First-principles data

| Compound | Space group | System | Theory | Result | lab value |
|---|---|---|---|---|---|
| InScAl2N4 | I-4 | - | PET-MAD-S 1.6 (machine-learned potential) | C44 122.6 GPa; VRH Poisson's ratio 0.298; isotropic aggregate VP 7.890 km s⁻¹; transverse wave speed cT in a polycrystalline solid 4.234 km s⁻¹; Debye characteristic temperature from elastic data 605.9 K | - |
| B₂NP | I4̄2d | - | SevenNet-0 (machine-learned potential) | C44 91.42 GPa; VRH Poisson's ratio 0.292; empirical Vickers hardness estimate 12.34 GPa; isotropic aggregate VP 9.206 km s⁻¹; transverse wave speed cT in a polycrystalline solid 4.986 km s⁻¹; Debye characteristic temperature from elastic data 814.6 K | - |
| Zr₃CN₂ | P3̄m1 | - | PET-MAD-S 1.6 (machine-learned potential) | C44 169.2 GPa; VRH Poisson's ratio 0.220; isotropic aggregate VP 7.708 km s⁻¹; transverse wave speed cT in a polycrystalline solid 4.618 km s⁻¹; Debye characteristic temperature from elastic data 655.8 K | - |
| InMgLi₂ | Fm3̄m | - | LDA | C44 47.53 GPa; VRH Poisson's ratio 0.217 | - |
| HfTiC₂ | P4/mmm | - | PET-OMat-S (machine-learned potential) | C44 145.6 GPa; VRH Poisson's ratio 0.221; isotropic aggregate VP 7.015 km s⁻¹; transverse wave speed cT in a polycrystalline solid 4.198 km s⁻¹; Debye characteristic temperature from elastic data 613.3 K | - |
| 3C-GaP | - | under 1 GPa | PBEsol | C44 67.56 GPa; VRH Poisson's ratio 0.251; isotropic aggregate VP 6.167 km s⁻¹; transverse wave speed cT in a polycrystalline solid 3.555 km s⁻¹; Debye characteristic temperature from elastic data 433.8 K | GaP (F-43m) at ambient pressure: Poisson's ratio 0.244 (isotropic average of measured elastic constants), longitudinal speed of sound 6.33 km/s, transverse speed of sound 3.75 km/s; GaP (zincblende, F-43m): C44 70.47 GPa (single crystal, 300 K, n-type, 1-8e16 cm-3); GaP (zincblende, F-43m) at ambient pressure: Debye temperature 456 K |
| NaCl-type SnSb | - | - | PBE+rVV10L | C44 14.74 GPa; direction-averaged ωp 8.774 eV; product of resistivity and electron mean free path, averaged over directions 9.052 10⁻¹⁶ Ω m²; VRH Poisson's ratio 0.295; isotropic aggregate VP 3.637 km s⁻¹; transverse wave speed cT in a polycrystalline solid 1.962 km s⁻¹ | - |
| chalcopyrite InLiTe₂ | I4̄2d | - | PBEsol | C44 14.91 GPa; highest Gamma-point phonon wavenumber of the calculated cell 328.5 1/cm; VRH Poisson's ratio 0.325; isotropic aggregate VP 2.874 km s⁻¹; transverse wave speed cT in a polycrystalline solid 1.463 km s⁻¹; Debye characteristic temperature from elastic data 153.1 K | - |
| graphite (C) | P6₃/mmc | ε_biax = +1.2% in the (0001) plane | rev-vdW-DF2 | C44 12.22 GPa; total energy per atom referenced to zero strain 8.744 meV per atom; avg. in-plane stress (+ = tension) 14.10 GPa; VRH Poisson's ratio 0.175 | unstrained C (graphite, P63/mmc): C44 4.5 GPa, Poisson's ratio 0.31 (polycrystal, 298 K, isotropic graphite, extrapolated to zero porosity) |
| WZrSi | P3m1 | - | PET-OMat-S (machine-learned potential) | C44 80.78 GPa; VRH Poisson's ratio 0.358; isotropic aggregate VP 4.700 km s⁻¹; transverse wave speed cT in a polycrystalline solid 2.207 km s⁻¹; Debye characteristic temperature from elastic data 280.5 K | - |
| Pd₂YSi₂ | I4/mmm | - | PET-OMAD-S (machine-learned potential) | C44 71.62 GPa; VRH Poisson's ratio 0.326; isotropic aggregate VP 5.340 km s⁻¹; transverse wave speed cT in a polycrystalline solid 2.711 km s⁻¹; Debye characteristic temperature from elastic data 354.4 K | - |
| ZnCdMgS₃ | P3m1 | - | PET-OMAD-S (machine-learned potential) | C44 16.60 GPa; VRH Poisson's ratio 0.353; isotropic aggregate VP 4.884 km s⁻¹; transverse wave speed cT in a polycrystalline solid 2.326 km s⁻¹; Debye characteristic temperature from elastic data 277.5 K | - |
| alpha-Cr | - | under 8 GPa | PBE | C44 108.3 GPa; VRH Poisson's ratio 0.300; isotropic aggregate VP 7.831 km s⁻¹; transverse wave speed cT in a polycrystalline solid 4.186 km s⁻¹; Debye characteristic temperature from elastic data 621.8 K | Cr (Im-3m) at ambient pressure: longitudinal speed of sound 6.65 km/s (polycrystal, 293 K); Cr (bcc, Im-3m) at ambient pressure: C44 100 GPa, Poisson's ratio 0.21, transverse speed of sound 3999 m/s (polycrystal), Debye temperature 630 K |
| NiAs-type CuSn | - | - | PET-MAD-S 1.6 (machine-learned potential) | C44 8.83 GPa; VRH Poisson's ratio 0.460; isotropic aggregate VP 3.237 km s⁻¹; transverse wave speed cT in a polycrystalline solid 0.886 km s⁻¹; Debye characteristic temperature from elastic data 113.3 K | - |
| HgSrO₂ | R3̄m | - | PET-OMAD-S (machine-learned potential) | C44 6.27 GPa; VRH Poisson's ratio 0.380 | - |
| calcite-type GaBO₃ | - | - | PET-OMat-S (machine-learned potential) | C44 66.62 GPa; VRH Poisson's ratio 0.270; isotropic aggregate VP 7.995 km s⁻¹; transverse wave speed cT in a polycrystalline solid 4.487 km s⁻¹; Debye characteristic temperature from elastic data 716.5 K | - |